monoclinic NaTiVF6 (C2/c, No. 15) / r2SCAN+U / mean atomic volume: 13.2 Å^3/atom
orthorhombic Y2Ag2Si3 (Cmcm, No. 63) / r²SCAN / mean atomic volume: 19.2 Å^3/atom
SrPdBr5 (C2/c) / r2SCAN+rVV10 / mean atomic volume: 30.9 Å^3/atom
Rh2IrIn4 (R-3m) / r²SCAN / mean atomic volume: 18.4 Å^3/atom
monoclinic KBeUS4 (P2_1/m, No. 11) / r²SCAN / mean atomic volume: 22.6 Å^3/atom
Na3Zn4F12 (Im-3) / r²SCAN / mean atomic volume: 12.2 Å^3/atom
rhombohedral PaHTeBr (R3m, No. 160) / r2SCAN+rVV10 / mean atomic volume: 24.9 Å^3/atom
FeRuRh6 (P4/mmm) / r²SCAN / mean atomic volume: 13.6 Å^3/atom
MgPdCuAl (F-43m) / r²SCAN / mean atomic volume: 14.4 Å^3/atom
tetragonal Mg5AuZn2 (I4/mcm, No. 140) / r²SCAN / mean atomic volume: 19.0 Å^3/atom
tetragonal V5Mo4Cr (P4/mmm, No. 123) / r²SCAN / mean atomic volume: 14.0 Å^3/atom
SrInUBr6 (P-31c) / r2SCAN+U / mean atomic volume: 40.0 Å^3/atom
Zr2PdZn6 (P-3m1) / r²SCAN / mean atomic volume: 16.0 Å^3/atom
monoclinic Li2Cu2IrO6 (C2/m, No. 12) / r²SCAN / mean atomic volume: 10.3 Å^3/atom
monoclinic Y3BiSe6 (P2_1/m, No. 11) / r2SCAN+rVV10 / mean atomic volume: 26.9 Å^3/atom
monoclinic La3Ga4Al7 (C2/m, No. 12) / r²SCAN / mean atomic volume: 20.5 Å^3/atom
Rh2O3(II) / r²SCAN / mean atomic volume: 10.2 Å^3/atom
low-temperature La2WO6 / r²SCAN / mean atomic volume: 13.9 Å^3/atom [lab value: La2WO6 (Pmn21): volume = 15.04 Å³/atom (298 K, diffraction)]
orthorhombic La12Co5Zn (Immm, No. 71) / r²SCAN / mean atomic volume: 27.5 Å^3/atom
triclinic Cu2Fe3Sn(PO4)6 (P1, No. 1) / r2SCAN+U / mean atomic volume: 12.1 Å^3/atom
La6Ir3Pd (P21/m) / r²SCAN / mean atomic volume: 29.5 Å^3/atom
rhombohedral CuCo3Pd2Se8 (R3m, No. 160) / r²SCAN / mean atomic volume: 18.6 Å^3/atom
hexagonal Ti3Pt2Ga3 (P-62m, No. 189) / r²SCAN / mean atomic volume: 16.0 Å^3/atom
monoclinic Ti2VPd8 (C2/m, No. 12) / r²SCAN / mean atomic volume: 14.9 Å^3/atom
ThNi5 (P6/mmm) / r²SCAN / mean atomic volume: 13.7 Å^3/atom [lab value: volume = 13.96 Å³/atom (diffraction)]
monoclinic NaAmBO3 (C2/m, No. 12) / r²SCAN / mean atomic volume: 12.2 Å^3/atom
orthorhombic Sr2CoPdO5 (Cmc2_1, No. 36) / r2SCAN+U / mean atomic volume: 13.0 Å^3/atom
monoclinic Sc6Ge2SeS3 (C2/m, No. 12) / r²SCAN / mean atomic volume: 19.3 Å^3/atom
orthorhombic YZr2Ir2In3 (Amm2, No. 38) / r²SCAN / mean atomic volume: 21.0 Å^3/atom
orthorhombic SrAu5Si2 (Immm, No. 71) / r²SCAN / mean atomic volume: 19.6 Å^3/atom
rhombohedral Mg2Pt3Si2 (R3m, No. 160) / r²SCAN / mean atomic volume: 15.7 Å^3/atom
double perovskite Ca2ScTaO6 / r²SCAN / mean atomic volume: 12.2 Å^3/atom